K₂S₂Zn in No. 72; HSE06; calculated electronic band gap 3.8 eV [experimental value: band gap 3.9 eV (powder, diffuse reflectance)]
Ca₃CoO₆Rh (011̄) in No. 15; r2SCAN+U (remark: with the H2O split); ΔE_ads(H₂O) at a metal/metalloid cation site -1.59 eV; relative energy of adsorption ΔEad(CO) − ΔEad(H₂O) at a surface metal or metalloid ion 1.25 eV
CaLaMgWO6 in Pc; r2SCAN+U; D_calc 6.58 g/cm^3; energy above the lowest-energy combination of other phases 22 meV atom⁻¹
CaCu2Si in Pnma; r2SCAN; D_calc 4.89 g/cm^3; energy above the lowest-energy combination of other phases 41 meV atom⁻¹; E_coh per atom 3.94 eV per atom; DOS(EF) 0.28 per eV per atom
ordered Mg₀.₂₅Zn₀.₇₅O in No. 221; HSE06; calculated lowest direct bandgap 4.29 eV [experimental value: Mg0.25Zn0.75O (alloy, wurtzite, P63mc): band gap 3.8 eV (film, 300 K, optical absorption)]
Ag₈As₇MgSe₁₆ in No. 2; r2SCANh; E_f -0.2 eV per atom
OScTi₃ in No. 221; r2SCAN; D_calc 4.47 g/cm^3; energy above the lowest-energy combination of other phases 220 meV atom⁻¹; E_coh per atom 5.25 eV per atom; DOS(EF) 1.01 per eV per atom
Mn2Pd6Cu in Immm; r2SCAN; bulk modulus K 159 GPa
R-niobium pentoxide; r2SCAN; E_f -2.9 eV per atom [experimental value: Nb2O5 (phase not stated): formation enthalpy -462.96 kcal/mol (298 K)]
Ag₂Se₂SnTe in No. 36; r2SCAN+rVV10; magnetic moment 0.0 Bohr magnetons per atom
Ga₃Pd₂Sr in No. 191; r2SCAN; E_f -0.6 eV per atom
CdSeTe₄Zn₄ in No. 44; r2SCAN; high-frequency dielectric constant ε∞ (r2SCAN) 7.56
AlN₃Zr₄ (101̄2) in No. 194; r2SCAN+rVV10; specific surface energy 2.2 J m-2
As₂BaOTi₂ in No. 123; r2SCAN; largest local moment 0.43 μB; μ_0M_s 0.00 T; spin polarization ratio at the Fermi energy (absolute value) 0.00 %; E(lowest non-FM order) − E(FM) -17 meV per magnetic atom
Pb3TiO5 in P21; r2SCANh; calculated lowest direct bandgap 3.86 eV; calculated band gap with SOC 3.44 eV; D_calc 7.68 g/cm^3; energy above the lowest-energy combination of other phases 33 meV atom⁻¹
Ba2CrWO6 in I4/mmm, (100) surface, on: cation; r2SCAN+U (remark: with the H2O split); ΔE_ads(H₂O) at a metal/metalloid cation site -1.75 eV; relative energy of adsorption ΔEad(CO) − ΔEad(H₂O) at a surface metal or metalloid ion 0.75 eV
La₃Pd₄ (022̄1) in No. 148; r2SCAN+rVV10; vacuum work function 2.8 eV
Pb2Nb2O7 in Cmc21; HSE06; E_f -2.2 eV per atom
Ga4SnO7 in Pmn21; HSE06; calculated electronic band gap 3.9 eV
CoCd3In8Sn4As16 in I-4m2, (103) surface; r2SCAN+rVV10; specific surface energy 0.8 J m-2
Ge₃Th₅ in No. 193; r2SCAN, for its lowest face; surface formation energy per unit area 1.19 J m-2; Φ 3.16 eV
Cu₂SSe₂Si in No. 44; r2SCAN+rVV10; magnetic moment 0.0 Bohr magnetons per atom
F₄La₂S in No. 166; HSE06; magnetic moment 0.0 Bohr magnetons per atom
SSe₂Zn₃ in No. 9; G0W0 with spin-orbit coupling; calculated electronic band gap 2.9 eV
Mg₇Tl₅ (010) in No. 65; r2SCAN+rVV10; vacuum work function 3.9 eV
Al₂GeTe in No. 122, Mg dopant on an Al site; r2SCAN+rVV10, against HSE06's band edges; acceptor ionization energy ΔEA from the valence band edge 0.28 eV; ionisation energy of the defect's deepest level with respect to the closer band edge 0.28 eV
Ag₈AuGe₄Hg₃S₈Te₈ in No. 1; r2SCAN+rVV10; calculated electronic band gap 0.0 eV
LiSe₅Sn₄ (001) in No. 87; r2SCAN+rVV10; specific surface energy 0.3 J m-2
Cu₃Zr₄ in No. 139, no spin; r2SCAN; E_f -0.1 eV per atom
Cu2BeSnS4 in I-42m, (001) surface; r2SCAN (remark: may be polar); specific surface energy 1.3 J m-2
Cu₅LaSi₃ in No. 63; PBEsol; mean atomic volume 15 Å³ per atom
NaCl-type lanthanum bismuthide (100), sites: 1; RPA, on RPBE's structures; adsorption energy ΔE_ads of H at the random-phase approximation (RPA) level 0.82 eV